Computed values

HSE06 hybrid DFT gives GeSi3 (P2/m, No. 10) (-1% (010) biaxial strain) (remark: without LO-TO splitting) a highest phonon wavenumber at q = 0 (without LO–TO splitting) of 521 cm^-1. Experimentally, Si0.75Ge0.25 (diamond-type random alloy, Fd-3m) has a highest zone-centre phonon of 502 cm⁻¹ (film, 300 K, Raman scattering).
r2SCAN meta-GGA gives MgHg3Te4 (P-43m, No. 215) (remark: doubtful: two programs disagree under PBEsol) a mean linear expansion coefficient α at 300 K of 6.218 ppm/K.
HSE06 hybrid DFT predicts that Li2In2Se3Te (C2, No. 5) has a calculated lowest direct band-gap energy E_dir of 2.365 eV.
r2SCAN meta-GGA gives Mg2PbGeP2As2 (C2, No. 5) (remark: doubtful) a total (electronic + ionic) dielectric constant of 13.9.
rVV10 predicts that ZrSnS2Se2 (P-3m1, No. 164) has a lowest ω_opt(Γ) (< 0 if imaginary) of 27.54 cm^-1.
DFT (PBEsol) gives OsPt5 (Cmmm, No. 65) an atomic volume of 14.8 Å³ per atom.
DFT (PBEsol) predicts that MgCdSn2P2As2 (P1, No. 1) (remark: without LO-TO splitting) has a highest phonon wavenumber at q = 0 (without LO–TO splitting) of 352 cm^-1.
CHGNet 0.3.0 (machine-learned potential) gives Rb2AsAgCl6 (Fm-3m) an atomic volume of 28.6 Å³ per atom.